Calculated properties

According to PBE, Sr3HfRuO7 (I4mm) (ε_biax = -0.8% in the (001) plane) has a volume of 14.1 Å³ per atom.

According to MACE-MPA-0+D3(BJ) (machine-learned potential), SnSiO4 (P21) (ε_biax = +1% in the (001) plane) has a volume of 18.0 Å³ per atom.

According to PET-MAD-S 1.6+D3(BJ) (machine-learned potential), BiSbTe3 (Cm) has a volume of 34.0 Å³ per atom.

At the PBEsol level, Ba3Ti2SnO9 (Pmm2) (+4.5% uniaxial strain parallel to [010]) shows a volume of 13.4 Å³ per atom.

According to PET-MAD-S 1.6 (machine-learned potential), TaWCN (R3m) has a volume of 10.8 Å³ per atom.

At the PBEsol level, Hf2SiN4 (R3m) shows a volume of 11.4 Å³ per atom.

According to rev-vdW-DF2, Hf3ZrS8 (C2/m) (+1% uniaxial strain parallel to [001]) has a volume of 21.8 Å³ per atom.

According to PBEsol, TaNb2P3 (Amm2) has a volume of 15.5 Å³ per atom.

At the LDA level, Cd4Hg2STe5 (P3m1) (-2% uniaxial strain parallel to [0001]) shows a volume of 31.8 Å³ per atom.

At the PET-OMat-S (machine-learned potential) level, R8 Ge shows a volume of 21.7 Å³ per atom. In experiments on Ge (Fd-3m), the volume is 22.63 Å³/atom (diffraction).

According to SevenNet-l3i5+D3(BJ) (machine-learned potential), Zr6TiGeO16 (C2) has a volume of 11.2 Å³ per atom.

According to PBEsol, GaAl2N3 (P3m1) (ε_biax = +0.5% in the (0001) plane) has a volume of 10.8 Å³ per atom.

According to r2SCAN, Au2InSb (P21/m) has a volume of 22.5 Å³ per atom.

According to GFN1-xTB (tight binding), SiSn (P-3m1) has a volume of 26.4 Å³ per atom.

At the SevenNet-0+D3(BJ) (machine-learned potential) level, ZrSiO4 (I41md) shows a volume of 10.4 Å³ per atom. In experiments on ZrSiO4 (I41/amd), the volume is 10.93 Å³/atom (diffraction).

At the PBEsol level, K5AgSe3 (P-62m) (ε_biax = -0.75% in the (0001) plane) shows a volume of 35.2 Å³ per atom.